Simulation summary

La4MgSi3O13 (space group P63) by HSE06 → calculated band gap 6.35 eV
CsAsTe2 (space group P21/c, No. 14) by DD-r²SCANH with spin-orbit coupling → calculated band gap 1.11 eV
stannite-type copper cadmium tin sulfide by r²SCAN → calculated band gap 0.29 eV; vs measured: band gap 1.38 eV
Sr2Si5N8 (space group Pmn21, No. 31) by DD-r²SCANH with spin-orbit coupling → calculated band gap 5.35 eV; vs measured: optical gap 4.4 eV (approximate, reflection spectrum)
KDyTe2 (space group R-3m, No. 166) by DD-r²SCANH (remark: 4f levels left out) → calculated band gap 2.45 eV
alpha-PbO2-type germanium dioxide (space group Pbcn, No. 60) by r²SCANh → calculated band gap 3.94 eV; vs measured: GeO2 (rutile, P42/mnm): band gap 4.6 eV (single crystal, spectroscopic ellipsometry)
RbCO2N4 (space group C2/c, No. 15) by HSE06 → calculated band gap 2.71 eV
TlNbTeO6 (space group Ima2, No. 46) by HSE06 → calculated band gap 4.14 eV
Bi4Te3Se3 (space group R3m, No. 160) by r²SCAN+rVV10 → calculated band gap 0.46 eV
SrSiO3 (strontium metasilicate) (space group Pm-3m, No. 221) by QSGW → calculated band gap 7.25 eV
wolframite-type magnesium tungstate (space group P2/c, No. 13) by HSE06 → calculated band gap 4.86 eV; vs measured: optical gap 4.17 eV (at an unstated temperature, by ultraviolet–visible spectroscopy, on a sample made by solid-state reaction)
La3MoO7 (space group Pmn21) by r²SCAN+U → calculated band gap 1.25 eV
Li2TeO4 (lithium tellurate) (space group P4122, No. 91) by HSE06 → calculated band gap 4.43 eV
skutterudite Co2Ge3S3 (space group R-3) by HSE06 → calculated band gap 1.19 eV
Y2SiCl2 (space group R-3m, No. 166) by HSE06 → calculated band gap 0.36 eV
RbCuMnS2 (space group Cmme, No. 67) by HSE06 → calculated band gap 2.96 eV
MgBe2Te3 (space group Cc, No. 9) by G0W0 with spin-orbit coupling → calculated band gap 3.12 eV
Bi2In2Se5 (space group R3m) by r²SCAN+rVV10 → calculated band gap 0.54 eV
Ca3Si2P4 (space group P21/c) by HSE06 → calculated band gap 1.49 eV
CuGa3As2Te2 (space group C2, No. 5) by HSE06 → calculated band gap 0.93 eV
Zn3BeTe4 (space group I-42m, No. 121) by G0W0 with spin-orbit coupling → calculated band gap 2.83 eV
Ge2As2Te5 (space group P-3m1, No. 164) by HSE06 → calculated band gap 0.50 eV
Pr2NBr2F (space group Ibam, No. 72) by HSE06 (remark: 4f levels left out) → calculated band gap 3.50 eV
Sr3LaSi8 (space group P-4m2) by r²SCAN → calculated band gap 0.00 eV
HgGeTe (space group P3m1, No. 156) by HSE06 → calculated band gap 0.00 eV
ZnAlON (space group P3m1, No. 156) by DD-RSH-CAM with spin-orbit coupling → calculated band gap 4.95 eV
NaCuSe2 (space group P21/c, No. 14) by r²SCANh → calculated band gap 1.04 eV
Cu2ZnSiTe4 (space group I-4, No. 82) by HSE06 → calculated band gap 1.26 eV; vs measured: Cu2ZnSiTe4 (stannite, I-42m): band gap 1.47 eV (300 K, direct)
CuBeGaSe3 (space group Cm, No. 8) by an optimally tuned hybrid with spin-orbit coupling → calculated band gap 1.99 eV
Au2InTe3 (space group Cc) by r²SCAN+rVV10 → calculated band gap 0.00 eV
Sm3WO6(BO3) (space group P63, No. 173) by HSE06 (remark: 4f levels left out) → calculated band gap 4.89 eV
MgNi4O8 (space group R-3m, No. 166) by r²SCAN+U → calculated band gap 1.26 eV